Calculated properties

1. B1 ScN: r2SCAN+rVV10 volume 11 Å³/atom; vs lab value: volume 10.94 Å³/atom (diffraction)
2. YCu2Si2 (I4/mmm), (112) surface: r2SCAN work function 4.4 eV
3. Magnéli phase V5O9 (P-1): r2SCAN density 4.74 g/cm³, energy above competing phases -1 meV/atom, cohesive energy 6.15 eV/atom
4. ilmenite-type ZnSnO3 (R-3): Boltzmann equation in the hybrid HSE06 share of the lattice thermal conductivity that is tunnelling between modes at 300 K by the Boltzmann equation in HSE06 5.55 %, ratio of the best direction's lattice thermal conductivity to the worst's at 300 K by the Boltzmann equation in HSE06 1.44, lattice thermal conductivity in its worst direction at 300 K by the Boltzmann equation in HSE06 5.05 W/(m K), mean width of the phonons, as a share of their frequency, at 300 K by the Boltzmann equation in HSE06 2.41 %, mean lattice thermal conductivity in HSE06 at 300 K 6.5 W/(m K)
5. Ti5P3 (Pnma): r2SCAN, from the Fermi surface mean plasma frequency 1.86 eV
6. ErMn2Si2 (I4/mmm): time-dependent r2SCAN main peak of electron energy loss by TDDFT 18.8 eV
7. L21 SnCuRh2: r2SCAN spin polarisation of the current, negative for the minority spin 0.00 %, lowest plasma frequency of any direction 5.15 eV, highest plasma frequency of any direction 5.15 eV, resistivity times mean free path 13.4 10⁻¹⁶ Ω m², resistivity times mean free path, along the best axis 13.4 10⁻¹⁶ Ω m², resistivity times mean free path, along the worst axis 13.4 10⁻¹⁶ Ω m²
8. MnSrPF (P4/nmm): r2SCAN bulk modulus 63 GPa
9. InAsTe3 (P21/m): Boltzmann equation in r2SCAN+rVV10 share of the lattice thermal conductivity that is tunnelling between modes at 300 K by the Boltzmann equation in r2SCAN 18.00 %, mean width of the phonons, as a share of their frequency, at 300 K by the Boltzmann equation in r2SCAN 5.00 %
10. chalcopyrite MgGeAs2, temperature: 600: HSE06 lattice thermal conductivity along c at 600 K by the Boltzmann equation in HSE06 7.69 W/(m K)
11. InMnCu2 (Fm-3m): r2SCAN volume 15 Å³/atom; vs lab value: volume 15.02 Å³/atom (diffraction)
12. HfScSb (P4/nmm): r2SCAN+rVV10 ratio of the second-greatest to the greatest of the three principal plasma energies 1, share of sunlight that a flat surface absorbs 50 %, transmittance of daylight through a film 10 nm thick 34 %, plasmonic quality −ε1/ε2 at 633 nm 0.00, reflectance at 633 nm 43 %, contrast of the reflectance between polarisations at 633 nm 12 points
13. Ni2Si (Pnma): r2SCAN, from the optical spectrum plasma energy of the free electrons 4.42 eV; vs lab value: plasma energy 2.4 eV (optical)
14. pretulite (ScPO4): r2SCAN density 3.70 g/cm³, energy above competing phases -151 meV/atom, cohesive energy 6.28 eV/atom; vs lab value: density 3.7 g/cm³ (tetragonal)
15. ScYO2 (R-3m): Meep, on r2SCAN contrast of the mask's dense lines 99.9 %, mask's difference in best focus between two pitches 13.9 nm
16. Zn4B6O13 (I-43m), temperature: 300: HSE06 share of the heat-carrying phonons' scattering that is by four-phonon collisions at 300 K by the Boltzmann equation in HSE06 4.0 %
17. delta-Al3FeSi2 (Pbcn): r2SCAN bulk modulus 126 GPa
18. YLi5S4 (Immm): r2SCAN bulk modulus 43 GPa
19. AlAuSiO4 (R3c): r2SCAN bulk modulus 68 GPa
20. AlGaO3 (Pna21): G0W0@r2SCAN (with r2SCAN's spin-orbit coupling added) calculated least direct gap by G0W0 with spin-orbit coupling 6.47 eV, calculated excess of the least direct gap over the band gap by G0W0 with spin-orbit coupling 0.00 eV
21. MnNi4 (I4/m): r2SCAN net magnetic moment 1.3 μB/atom; vs lab value: Ni0.8Mn0.2 (alloy): saturation moment per atom 0.43 μB (96 K, at elevated temperature, not extrapolated to 0 K, magnetization)
22. Pt2DySi (Pnma): isotropic Eliashberg theory in r2SCAN superconducting temperature by isotropic Eliashberg theory 0.7 K
23. TlMgY (P63/mmc): r2SCAN bulk modulus 57 GPa
24. In5As3Se3 (Pmm2): r2SCAN+rVV10 volume 29 Å³/atom